Calculated properties

TaW7 in I4/mmm
functional: GFN1-xTB (tight binding)
remark: without LO-TO splitting
maximum zone-center phonon frequency (no LO-TO splitting): 228 1/cm

magnesium tin antimonide MgSn2Sb2 in R-3m
functional: GGA-PBEsol
remark: without LO-TO splitting
maximum zone-center phonon frequency (no LO-TO splitting): 173 1/cm

Co-Ni-Ir compound CoNi5Ir in I4mm
functional: PET-OMat-S (machine-learned potential)
remark: without LO-TO splitting
maximum zone-center phonon frequency (no LO-TO splitting): 273 1/cm

Li2RbBrCl2 in Immm
functional: GGA-PBEsol
remark: without LO-TO splitting
maximum zone-center phonon frequency (no LO-TO splitting): 333 1/cm

SiO2 (silica) in P21/c, ε_biax = -0.75% in the (100) plane
functional: r2SCAN meta-GGA
remark: doubtful; without LO-TO splitting
maximum zone-center phonon frequency (no LO-TO splitting): 1270 1/cm
observed: unstrained SiO2 (P42/mnm): highest zone-centre phonon = 966.2 cm⁻¹ (Raman)

SbNi2GaO6 in R3
functional: MACE-MPA-0 (machine-learned potential)
remark: without LO-TO splitting
maximum zone-center phonon frequency (no LO-TO splitting): 678 1/cm

Ti-V-Fe compound Ti2V3Fe in R-3m
functional: HSEsol
remark: without LO-TO splitting
maximum zone-center phonon frequency (no LO-TO splitting): 421 1/cm

titanium tantalum indium carbide Ti3TaIn2C2 in P3m1
functional: PET-MAD-S 1.6 (machine-learned potential)
remark: without LO-TO splitting
maximum zone-center phonon frequency (no LO-TO splitting): 629 1/cm

cesium tantalum iodide Cs2TaI6 in P-3m1
functional: MACE-MPA-0 (machine-learned potential)
remark: without LO-TO splitting
maximum zone-center phonon frequency (no LO-TO splitting): 140 1/cm

Ag-Cu-Ru compound Ag2CuRu2 in I4/mmm
functional: SevenNet-0 (machine-learned potential)
remark: without LO-TO splitting
maximum zone-center phonon frequency (no LO-TO splitting): 273 1/cm

CaH4O2Br2 in C2/m
functional: SG4
remark: without LO-TO splitting
maximum zone-center phonon frequency (no LO-TO splitting): 3477 1/cm

Co4Mg4CaSr2BaGe8 in I4/mmm
functional: GGA-PBEsol
remark: without LO-TO splitting
maximum zone-center phonon frequency (no LO-TO splitting): 399 1/cm

C4H12Br2CuN20 in P4nc
functional: SevenNet-l3i5+D3(BJ) (machine-learned potential)
remark: without LO-TO splitting
maximum zone-center phonon frequency (no LO-TO splitting): 3443 1/cm

Ga-Sn-Bi compound GaSnBi2 in Fm-3m
functional: SevenNet-l3i5 (machine-learned potential)
remark: without LO-TO splitting
maximum zone-center phonon frequency (no LO-TO splitting): 71 1/cm

Si5C3Ge2 in P3m1
functional: PET-MAD-S 1.6 (machine-learned potential)
remark: without LO-TO splitting
maximum zone-center phonon frequency (no LO-TO splitting): 811 1/cm

Sc-Rh-In compound ScRh4In3 in R-3m
functional: MACE-MPA-0 (machine-learned potential)
remark: without LO-TO splitting
maximum zone-center phonon frequency (no LO-TO splitting): 206 1/cm